Simulation summary

Formula; Symmetry; System; Functional; Remark; Result; experimental value
HfCuGe; I4/mmm; -; r2SCAN; -; "shear modulus G 87 GPa; elastic modulus 219 GPa"; -
FeB-type CuY; -; -; the RPA on formation and cohesion (on r2SCAN's orbitals); -; "cohesive energy in the random-phase approximation 4.01 eV/atom; formation energy E_f at the RPA level -0.24 eV/atom"; CuY (Pm-3m): formation enthalpy -39 kJ/mol
monoclinic V4Ni2O9; Cc; -; HSE06; -; E_form -2.3 eV/atom; -
Sc3AsTe3; I4132; (100) surface; r2SCAN+rVV10; -; valence band maximum below the vacuum level 4.9 eV; -
NaCl-type lutetium bismuthide; -; -; r2SCAN; -; "crystallographic density Dx 10.69 g/cm³; energy relative to competing phases -310 meV/atom; cohesive energy (E_coh) 4.22 eV/atom; density of states at the Fermi level 0.11 per eV per atom"; -
orthorhombic Mg2PN3; Cmc21; -; r2SCAN+rVV10; -; "crystallographic density Dx 3.14 g/cm³; energy relative to competing phases -247 meV/atom; cohesive energy (E_coh) 4.77 eV/atom"; -
monoclinic As2Se3; P21/c; -; diffusion Monte Carlo on cohesion (with LDA's fixed nodes, against r2SCAN+rVV10); -; DMC correction to E_coh -0.17 eV/atom; -
(10-11) trigonal Zn2SrN2 surface; P-3m1; -; r2SCAN; -; valence band maximum below the vacuum level 3.0 eV; -
B2 MnNi; Pm-3m; (111) surface; r2SCAN; -; work function 4.0 eV; -
rhombohedral UNd6O12; R-3; -; r2SCAN; 4f levels left out; computed band-gap energy 2.0 eV; -
tetragonal TiYSi; P4/nmm; -; r2SCAN; -; "maximum on-site magnetic moment 0.70 μB; saturation magnetization 0.09 T; abs((N_↑ − N_↓)/(N_↑ + N_↓)) at EF 31 %; E(lowest non-FM order) − E(FM) 38 meV per magnetic atom"; -
tetragonal SrC2; I4/mmm; -; r2SCAN; -; magnetization M 0.0 μB per atom; -